compound; symmetry; case; theory; remark; result; expt.
hafnium(IV) telluride; P3̄m1; -; PBE+D3(BJ); -; "lattice constant a 3.884 Å; unit cell dimension c 6.552 Å; crystallographic density Dx 8.415 g/cm³; nearest-neighbor distance averaged over all atoms 2.870 Å; shortest center-to-vertex distance in the Hf coordination polyhedron 2.870 Å; maximum distance from Hf to its first-shell neighbors 2.870 Å"; a = 3.949, c = 6.651 Å (octahedral, metal-rich sample)
antiperovskite Sc3InC; Pm-3m; -; PBE; without LO-TO splitting; ω_max(Γ) 433 cm^-1; -
Ti₇ZrSi₈; Pmmm; uniaxially strained by -1% along [100]; PBEsol; -; "mean density of states in a window of roughly ±0.4 eV centred on EF 0.563 states/eV per atom; σ (uniaxial, tension positive) -1.217 GPa"; -
SnGe₄SiN₈; Pm; uniaxially strained by -1.6% along [100]; PBEsol; -; "lattice constant a 7.931 Å; b-axis length 3.112 Å; unit cell dimension c 8.167 Å; crystallographic density Dx 5.173 g/cm³; nearest-neighbor distance averaged over all atoms 1.820 Å; shortest center-to-vertex distance in the Ge coordination polyhedron 1.804 Å"; -
CoKO₂; Cmme; under biaxial strain of +2% in the (001) plane; LDA; -; "maximum distance from O to its first-shell neighbors 1.996 Å; out-of-plane strain ε⊥ for the (001) orientation -1.584 %"; -
caesium copper trichloride; C222₁; under biaxial strain of -1% in the (001) plane; PBEsol; -; "lattice constant a 7.161 Å; b-axis length 11.88 Å; unit cell dimension c 11.91 Å; crystallographic density Dx 3.970 g/cm³; nearest-neighbor distance averaged over all atoms 2.484 Å; shortest center-to-vertex distance in the Cl coordination polyhedron 2.209 Å"; -
NbP; I41md; -; PBE; -; cell volume per atom 16 Å3/atom; -
Al5P3AsSb; R3m; -; r2SCAN; -; computed bandgap energy 0.4 eV; -
Zn₅Se₄Te; I4̄m2; -; PBE; -; formation enthalpy -0.6 eV atom⁻¹; -
InGaSeTe; -; sheet, +2.4% biaxial strain in its plane; PBE; -; direction-averaged hole mass mh (harmonic mean) 0.209 m_0; -
VHfSe₄; Cmmm; -; HSE06; -; largest atomic spin magnetic moment 1.801 μB; -
zirconium titanate; C2/m; under biaxial strain of -1.5% in the (001) plane; PBE; -; "maximum distance from Ti to its first-shell neighbors 2.010 Å; out-of-plane strain ε⊥ for the (001) orientation 1.584 %"; -
MoWO₆; P4/mmm; -; r2SCAN; -; formation enthalpy -2.1 eV atom⁻¹; -
NiTa₃Si₄; Pm; -; PBEsol; -; "crystallographic density Dx 10.29 g/cm³; nearest-neighbor distance averaged over all atoms 2.402 Å; lattice constant a 4.895 Å; b-axis length 3.743 Å; unit cell dimension c 6.383 Å; lattice parameter β (conventional cell) 100.1 degrees"; -
potassium metasilicate; Cmc2₁; -; HSE06@PBE; -; computed bandgap energy 5.6 eV; -
RhHfSiP; P4/nmm; -; PBEsol; -; formation enthalpy -0.9 eV atom⁻¹; -
2H-elemental silicon; -; under biaxial strain of +1.5% in the (0001) plane; PBEsol; -; out-of-plane strain ε⊥ for the (0001) orientation -0.515 %; -
HfSrC₄; C2/m; -; PBE; -; "electronic DOS g(EF) 0.253 states/eV per atom; Hill-averaged shear modulus GH 47.76 GPa; VRH-averaged elastic modulus E 124.2 GPa"; -
Fe₃MnGe₈; C222; -; LDA; -; "lattice constant a 4.850 Å; b-axis length 8.137 Å; unit cell dimension c 8.147 Å; crystallographic density Dx 8.299 g/cm³; nearest-neighbor distance averaged over all atoms 2.465 Å; shortest center-to-vertex distance in the Ge coordination polyhedron 2.482 Å"; -
Nb₂SrBaO₆; P4/mmm; at 20 GPa; MS2; -; computed bandgap energy 0.0 eV; -
zinc hexafluorostannate; Pm; under biaxial strain of +2% in the (100) plane; r2SCAN+D3(BJ)-ATM; -; conduction-band effective mass 0.50 m_0; -
SiIn; F4̄3m; -; PW91; -; "mean density of states in a window of roughly ±0.2 eV centred on EF 0.711 states/eV per atom; avg. Fermi velocity vF 6.630 10⁵ m/s"; -
MgCd2HgTe4; Pm; +3.38% shear strain between [010] and [100]; LDA; -; "strain energy 1.893 meV per atom; shearing stress (τ) 0.544 GPa"; -
BiTlCs₂Cl₆; Fm3̄m; -; PBE; -; formation enthalpy -1.5 eV atom⁻¹; -
beta-antimony(III,V) oxide; -; uniaxially strained by +0.8% along [001]; PBEsol+D3(BJ); -; cell volume per atom 13 Å3/atom; unstrained SbO2 (C2/c): volume = 12.66 Å³/atom (diffraction)
PbSi₅N₈; Pm; -; GFN1-xTB (tight binding); doubtful; direction-averaged hole mass mh (harmonic mean) 2.066 m_0; -
NiCo₂TiSi₂; Pmc2₁; uniaxially strained by -3% along [100]; PBEsol; -; cell volume per atom 11 Å3/atom; -
In₃ScN₄; P3m1; under biaxial strain of +0.8% in the (0001) plane; HSE06; -; computed Eg^dir 1.579 eV; -
CoFe₃; Pm3̄m; -; AM05; doubtful; avg. Fermi velocity vF 2.378 10⁵ m/s; -
TiZrO₂S₂; Cmmm; -; MACE-MPA-0 (machine-learned potential); -; formation enthalpy -2.1 eV atom⁻¹; -
rhombohedral germanium(II) telluride; -; at 6 GPa; LDA; -; cell volume per atom 24 Å3/atom; GeTe (Fm-3m) at ambient pressure: volume = 27.16 Å³/atom (diffraction)
AgHgAsS3; Cc; -; PET-MAD-S 1.6 (machine-learned potential); -; cell volume per atom 23 Å3/atom; volume = 21.86 Å³/atom (diffraction)